{"compound": "NiSi₂Y", "space_group": "R3̄m, no. 166", "method": "r2SCAN meta-GGA", "lattice constant a [Å]": 3.858, "lattice constant c [Å]": 15.30, "density [g/cm³]": 5.147, "mean distance to the nearest neighbour [Å]": 2.473}
{"compound": "monoclinic HfMo₂O₈", "space_group": "C2/c, no. 15", "system": "(001) in-plane biaxial strain of +2%", "method": "HSE06 hybrid DFT", "lattice constant a [Å]": 11.56, "lattice constant b [Å]": 8.174, "lattice constant c [Å]": 7.464, "density [g/cm³]": 5.643, "mean distance to the nearest neighbour [Å]": 1.818, "shortest distance from Hf to its first shell of neighbours [Å]": 2.142, "experimental value": "HfMo2O8 (C2/c): a = 11.414, b = 7.91, c = 7.439 Å (powder X-ray diffraction, on the paper's own axes)"}